Q: What does MACE-MPA-0+D3(BJ) (machine-learned potential) give for ordered Sn0.75Ge0.25O2 in C2/m?
A: The volume is 11.6 Å3/atom.

Q: What does GGA-PBE give for cadmium orthosilicate in Pbam?
A: The volume is 11.2 Å3/atom.

Q: What does r²SCAN give for anti-CdCl2-type cesium monoxide (biaxial ε_∥ = -0.75%, (0001) plane)?
A: The calculated E_gap is 1.32 eV.
Measurements on Cs2O (R-3m) find a band gap of 2.1 eV (n-type, approximate).

Q: What does PET-MAD-S 1.6 (machine-learned potential) give for W10GeSi5 in Fmm2 (+1.2% uniaxial strain along [010])?
A: The volume is 14.4 Å3/atom.

Q: What does r²SCAN give for RhPtCuAl in F-43m (under 9 GPa)?
A: The electronic density of states near the Fermi level (within about 0.2 eV) is 0.567 states/eV per atom and the Fermi-surface average of v_F is 4.621 10⁵ m/s.

Q: What does PET-OMat-S (machine-learned potential) give for Heusler FeCo2In in Fm-3m (at 3 GPa)?
A: The volume is 13.1 Å3/atom.
In the lab, FeCo2In (Fm-3m) at ambient pressure shows a volume of 11.67 Å³/atom (diffraction).

Q: What does r2SCAN+SOC give for cubic lead hafnate in Pm-3m?
A: The conduction-band effective mass is 0.30 mₑ.

Task: estimate the GGA-PBE result for CoAg in P63/mmc (lattice fixed to that of CoPd).
Answer: magnetization M 0.81 μB/atom

Task: estimate the PW91 result for PdCo3 in Cmmm.
Answer: magnetization M 1.36 μB/atom

Task: estimate the GGA-PBE result for ordered Zr0.25Ti0.75Si2 in C222 (+1.5% (001) biaxial strain, out-of-plane dimension fixed).
Answer: mean nearest-neighbour distance 2.588 Å, smallest first-neighbour distance of titanium 2.578 Å and first-shell Ti bond distance (max.) 2.900 Å

Task: estimate the GGA-PBE result for SnSTe in P-6m2 (remark: doubtful: it includes the strain energy of another functional's geometry).
Answer: formation energy per atom 0.03 eV/atom

Task: estimate the PET-OMat-S (machine-learned potential) result for rock-salt lanthanum monosulfide (under 3 GPa).
Answer: volume 24.5 Å3/atom
When LaS (Fm-3m) at ambient pressure is measured, the volume is 24.24 Å³/atom (diffraction).